Compound; Space group; System; Functional; Result; experimental value
D022-TiGa3; I4/mmm; -; DFT-PBEsol; "density of electronic states g(E) within roughly 0.2 eV on either side of the Fermi level 0.376 states/eV per atom; Fermi velocity averaged over the Fermi surface 5.383 10⁵ m/s"; -
monoclinic Cd₂SbPS₆; Cm, No. 8; 2D sheet, 1L; PBE+D3(BJ); calculated band-gap energy 1.5 eV; -
orthorhombic Hf₂TiC₃(0 1 0) surface; Immm, No. 71; 4.5 Å thick film; DFT-PBEsol; E_surf 2.0 J m-2; -
cubic ordered Al₀.₇₅Ga₀.₂₅P; P4̄3m, No. 215; -; GFN1-xTB (tight binding); "isotropic aggregate VP 6.533 km/s; speed of sound (shear waves, polycrystal) 3.724 km/s; Debye temperature from elastic constants 442.0 K"; -
strontianite (SrCO3); Pnma; -; DFT-PBEsol; average volume per atom 13 Å3/atom; volume = 12.95 Å³/atom (diffraction)
ScGaO3; C2/m; -; DFT-PBE; formation energy from the elements -2.7 eV/atom; -
monoclinic AgAuIn₂N₂I₂; C2, No. 5; -; DFT-PBE; "unit-cell parameter a 8.016 Å; length of lattice vector b 13.10 Å; c-axis length 5.580 Å; mass per unit volume 6.734 g/cm3; avg. NN distance rNN 2.335 Å; Ag–neighbour distance averaged over the 2 closest atoms 2.216 Å"; -
monoclinic SnSi₄C₃Ge₂; Cm, No. 8; neutral germanium-on-silicon antisite defect (Ge_{Si}) (site 2 of 4), 30-atom host supercell; WC; density of electronic states g(E) within roughly 0.4 eV on either side of the Fermi level 0.125 states/eV per atom; -
monoclinic TiGeN₂O; Cm, No. 8; -; DFT-PBEsol; "calculated widest band gap in the vicinity of the Fermi level 2.147 eV; calculated energy gap between occupied and unoccupied states 2.147 eV"; -
Ni3Sn2Sb2; C2/m; (001) surface, 15.4 Å film; DFT-PBEsol; "avg. NN distance rNN 2.556 Å; slab thickness between the outermost nuclei 13.46 Å; shortest nearest-neighbor distance 2.441 Å"; -
1T-HfSe₂; -; zirconium-on-hafnium substitution (Zr_{Hf}), site fraction 1/9; PBE0@PBE; "calculated widest band gap in the vicinity of the Fermi level 1.664 eV; calculated energy gap between occupied and unoccupied states 1.664 eV"; undoped HfSe2 (P-3m1): band gap = 1.1 eV
L12 AuCu₃(1 1 1) surface; -; 8.6 Å thick film; DFT-PBEsol; work function φ 5.0 eV; -